First-principles data

A (010) slab of monoclinic AlAs2In3N2 [Cm, monoclinic] (7.3 Å thin film) was studied in HSE06 hybrid DFT, where its calculated smallest valence-to-conduction band gap at the same k-point equals 0.727 eV. A (010) slab of orthorhombic As4Sc5Se [Immm, orthorhombic] (8.1 Å thin film) was studied in rev-vdW-DF2 (remark: doubtful: it includes the strain energy of another functional's geometry), where its surface energy γ equals 0.85 J m⁻². Within DFT (PBEsol), triclinic Al7GaN4P4 [P1, triclinic] (remark: doubtful: it relaxed to a cell whose proportions differ from the given one's by over 8%) is found to have a volume per atom of 14.8 Å³/atom. Within HSE06 hybrid DFT, monoclinic IrO4Sc [P21/c, monoclinic] is found to have a DOS within ~0.4 eV of E_F of 0.303 states/eV per atom. Within TM, tetragonal NiPd2Sc3 [P4/mmm, tetragonal] is found to have a DOS within ~0.4 eV of E_F of 0.697 states/eV per atom. Ca4Bi6O13 [Pm] was studied in HSE06 hybrid DFT, where its calculated maximum gap around the Fermi energy equals 2.970 eV and its calculated gap between the highest occupied and lowest unoccupied levels equals 2.970 eV. In experiments on Ca4Bi6O13 (Amm2), the band gap is 2.82 eV (powder, diffuse reflectance). A (010) slab of orthorhombic CuFe5Ni6 [Cmmm, orthorhombic] (15.8 Å thin film) was studied in DFT (PBEsol), where its work function Φ equals 4.79 eV. Within WC, a (100) slab of tetragonal AlNaSi [P4/nmm, tetragonal] (12.3 Å thin film) is found to have a work function Φ of 3.37 eV. Within PET-OMat-S (machine-learned potential), a Ti dopant on a Ta site in TiAl3-type Pd3Ta (1 of 9 replaced) is found to have a substitution energy of -0.69 eV. Within PET-OMat-S (machine-learned potential), tetragonal FeMn3Ni2 [P4/mmm, tetragonal] is found to have a C44 of 95.00 GPa and a ν_VRH of 0.308. A neutral Zn-site vacancy in tetragonal Pt9SnZn2 [P4/mmm, tetragonal] (relative to the pure elements, supercell of 24 atoms) was studied in MACE-MPA-0 (machine-learned potential), where its formation energy equals 2.18 eV. Within HSE06 hybrid DFT, a Zn dopant on a W site (site 2 of 2) in monoclinic tungsten trioxide [P21/c, monoclinic] (1 of 8 replaced) is found to have a calculated gap between the highest occupied and lowest unoccupied levels of 0.000 eV, a net spin magnetization integrated over the cell of 4 μ_B and a maximum spin magnetic moment on a single atom of 0.828 μ_B. A (11-20) slab of hexagonal AgGaSc [P63/mmc, hexagonal] (6.7 Å thin film) was studied in PET-MAD-S 1.6 (machine-learned potential), where its surface energy γ equals 1.53 J m⁻². orthorhombic MgPtSc [Pnma, orthorhombic] was studied in PET-MAD-S 1.6 (machine-learned potential) (remark: without LO-TO splitting), where its highest optical phonon frequency at Γ equals 297 1/cm. Within r2SCAN+rVV10, a neutral S-site vacancy (site 2 of 3) in trigonal InS6Ti3 [P-3m1, trigonal] (30 atoms per supercell) is found to have a mean radial shift ⟨Δr⟩ of the defect's first neighbours (negative if inward) of 0.300 Å and a largest displacement magnitude among host-lattice atoms of 0.323 Å. A substitutional N atom in simple hexagonal graphite (carbon) (1 of 36 replaced) was studied in DFT-LDA (remark: doubtful: it includes the strain energy of another functional's geometry), where its substitution energy equals 0.26 eV. Within PET-OMat-S (machine-learned potential), an As dopant on a Te site (site 2 of 5) in monoclinic Cd3Hg2Te5 [Cm, monoclinic] (1 of 15 replaced) is found to have a substitution energy of 1.05 eV. Within DFT (PBEsol), Ti2TaCo3 [P4/mmm] is found to have a lowest zone-center optical phonon frequency (negative if imaginary) of 87.22 1/cm. In substituting for B (next to 2 C) in B13C2 [R-3m] (1 in 26) was studied in WC, where its DOS within ~0.4 eV of E_F equals 0.122 states/eV per atom. triclinic Cd6Mg2SSe6Te [P1, triclinic] was studied in DFT (PBEsol), where its volume per atom equals 28.0 Å³/atom. Within DFT-LDA, a Se dopant on a Te site in orthorhombic Co2La5Te [Fmmm, orthorhombic] (1 of 4 replaced) is found to have a DOS within ~0.4 eV of E_F of 1.027 states/eV per atom. Within r2SCAN+D3(BJ), a Zn dopant on an Al site (next to 1 In and 3 Se) in trigonal AlGa2InSe4 [P3m1, trigonal] (1 of 6 replaced) is found to have a unit-cell parameter a of 3.826 Å, a unit-cell edge length c of 32.30 Å, a mean distance between the dopant and its 4 nearest neighbours of 2.505 Å and a volume change per atom of -0.887 %. Mg2Hg4SeS5 [P1] was studied in r2SCAN+rVV10+SOC, where its mixing energy relative to MgHg2S3 and MgHg2Se3 in the Cm structure equals 5.720 meV atom⁻¹. A neutral Si-site vacancy (site 7 of 8) in monoclinic Ni3Pt5Si8 [Pm, monoclinic] (relative to the pure elements, supercell of 32 atoms) was studied in DFT (PBEsol), where its formation energy equals 1.57 eV.